Calculated properties

| Formula | Symmetry | Case | Theory | Volume [A^3/atom] | lab value |
|---|---|---|---|---|---|
| trigonal Cu₆In₃Al₂GaO₁₂ | #162 | - | PBE | 12.3 | - |
| half-Heusler TiCoSb | F-43m | - | PBE | 17.0 | - |
| rhombohedral RbLiTa₂O₆ | #160 | - | PBEsol | 12.8 | - |
| monoclinic KRbY₂Cd₂As₄ | #8 | -1.5% (001) biaxial strain | PBEsol | 25.9 | - |
| tetragonal SnSiC₂ | #115 | - | PBE | 13.2 | - |
| cubic lead(II) zirconate | #221 | - | PET-MAD-S 1.6 (machine-learned potential) | 14.4 | PbZrO3 (Pbam): volume 14.27 Å³/atom (100 K, diffraction) |
| tetragonal Mg₃Zn₂S₅ | #139 | - | r2SCAN | 17.1 | - |
| trigonal LaBi₂TiO₆ | #156 | - | PBE | 14.8 | - |
| trigonal Cu₂ScAlO₄ | #164 | - | RPBE | 12.0 | - |
| PtNi3Si4 | R3 | - | MACE-MPA-0 (machine-learned potential) | 12.1 | - |
| orthorhombic indium orthoniobate (InNbO₄) | #65 | -1% (001) biaxial strain | LDA | 12.0 | unstrained InNbO4 (P2/c): volume 11.96 Å³/atom (diffraction) |
| Co2Si | P63/mmc | at 3 GPa | PBE | 10.5 | Co2Si (Pnma) at ambient pressure: volume 10.89 Å³/atom (diffraction) |